DFT results

When unstrained TiO2 (anatase, I41/amd) is measured, the smallest direct gap is 3.98 eV (experiment quoted from earlier work).
Q: What does GW (G₀W₀@PBEsol) give for TiO2 (anatase) (uniaxially strained by +1% along [110])?
A: The theoretical minimum direct energy gap is 3.916 eV.

Q: What does PET-OMat-S (machine-learned potential) give for Co3Ni intermetallic in Pm-3m?
A: The enthalpy of formation is 0.00 eV atom⁻¹.

Measurements on unstrained RuAl (Pm-3m) find a volume of 13.39 Å³/atom (diffraction).
Task: estimate the rev-vdW-DF2 result for B2 RuAl (+1% (111) biaxial strain).
Answer: volume per atom 13.7 Å^3/atom

Task: estimate the MACE-MPA-0+D3(BJ) (machine-learned potential) result for ordered ScIn0.5Ga0.5O3 in R3 (remark: without LO-TO splitting).
Answer: highest Γ-point phonon frequency 631 1/cm

In the lab, PbSnO3 (Fd-3m) shows a volume of 15.39 Å³/atom (diffraction).
Q: What does PBE give for lead tin oxide (PbSnO3) in R3m?
A: The volume per atom is 14.4 Å^3/atom.

Q: What does PBEsol give for yttrium gallium germanide (YGaGe) in P-62m?
A: The theoretical bandgap is 0.00 eV.

Task: estimate the r2SCAN result for WMoN2 in Pmm2 (+1.5% uniaxial strain along [100]).
Answer: a 2.903 Å, cell length b 2.858 Å, c-axis length 4.955 Å, mass density 12.43 g cm⁻³, ⟨dNN⟩ 2.173 Å and smallest first-neighbour distance of tungsten 2.151 Å

Task: estimate the PET-OMat-S (machine-learned potential) result for ordered Sn0.2Si0.8C in P3m1.
Answer: lowest optical-branch frequency at the BZ center (negative for an imaginary mode) 105.6 1/cm

Task: estimate the MACE-MPA-0 (machine-learned potential) result for Ga2AlBN2As2 in P3m1.
Answer: enthalpy of formation -0.25 eV atom⁻¹

Q: What does HSEsol give for HfSSe in P3m1?
A: The theoretical bandgap is 1.18 eV.

When unstrained BN (F-43m) is measured, the volume is 5.91 Å³/atom (diffraction).
Q: What does GFN1-xTB (tight binding) give for BN in P-6m2 (-1.6% biaxial strain in the (0001) plane)?
A: The volume per atom is 9.0 Å^3/atom.

Task: estimate the PBEsol result for a sheet of bismuth sulfide (Bi2S3).
Answer: electron effective mass m* 0.25 m₀

Q: What does PBEsol give for Ag3In2Sn in P4/mmm?
A: The lowest optical-branch frequency at the BZ center (negative for an imaginary mode) is 22.46 1/cm.

Measurements on unstrained BaAl2Si2 (Pnma) find a volume of 23.16 Å³/atom (298 K, diffraction).
Q: What does PET-OMAD-S (machine-learned potential) give for barium aluminum silicide (BaAl2Si2) in Pnma (-2.25% (001) biaxial strain)?
A: The volume per atom is 22.1 Å^3/atom.

Q: What does r2SCAN give for FeAg intermetallic in R-3m?
A: The magnetic moment is 1.49 Bohr magnetons per atom.

Q: What does PBEsol give for AgGa in Cmmm?
A: The mass density is 8.809 g cm⁻³, the ⟨dNN⟩ is 2.701 Å, the a is 2.905 Å, the cell length b is 5.061 Å, the c-axis length is 4.555 Å and the mean bond length between the Ga site and its 10 nearest neighbours is 2.828 Å.

Q: What does r2SCAN+D3(BJ) give for CaCdPb intermetallic in P-62m (remark: doubtful)?
A: The average DOS within approximately ±0.2 eV of the Fermi level is 0.164 states/eV per atom.

Task: estimate the r2SCAN result for Cu2PbGeS4 in I-4 (+2.4% (001) biaxial strain) (remark: without LO-TO splitting).
Answer: highest Γ-point phonon frequency 336 1/cm

Q: What does PBE give for hafnium tin sulfide (HfSnS4) in Cmmm (-1% (001) biaxial strain)?
A: The a is 8.473 Å, the cell length b is 8.624 Å, the c-axis length is 3.794 Å, the mass density is 5.096 g cm⁻³, the ⟨dNN⟩ is 2.524 Å and the smallest first-neighbour distance of hafnium is 2.515 Å.

Q: What does PBE give for Ga4Al2P3Sb3 in Pm (keeping the Ga4Al2P3As3 lattice) (remark: doubtful: so small a gap may close between the k-points)?
A: The theoretical bandgap is 0.04 eV.

In experiments on Si3N4 (amorphous), the band gap is 5.0 eV (stoichiometric).
Task: estimate the PBEsol result for willemite-II Si3N4.
Answer: theoretical bandgap 3.95 eV

Q: What does PBE give for Nb6AsP5 in Cm?
A: The enthalpy of formation is -0.98 eV atom⁻¹.

Q: What does PBE give for rhodium germanide (RhGe) in Pm-3m ([110], [001] shear strain component = +6.75%)?
A: The ⟨dNN⟩ is 2.585 Å, the smallest first-neighbour distance of rhodium is 2.585 Å and the longest Rh bond length in the first coordination shell is 2.755 Å.

Task: estimate the r2SCAN result for tungsten molybdenum nitride (W2MoN3) in Imm2 (+1.2% (001) biaxial strain).
Answer: a 2.894 Å, cell length b 17.48 Å, c-axis length 4.920 Å, mass density 13.49 g cm⁻³, ⟨dNN⟩ 2.170 Å and smallest first-neighbour distance of tungsten 2.149 Å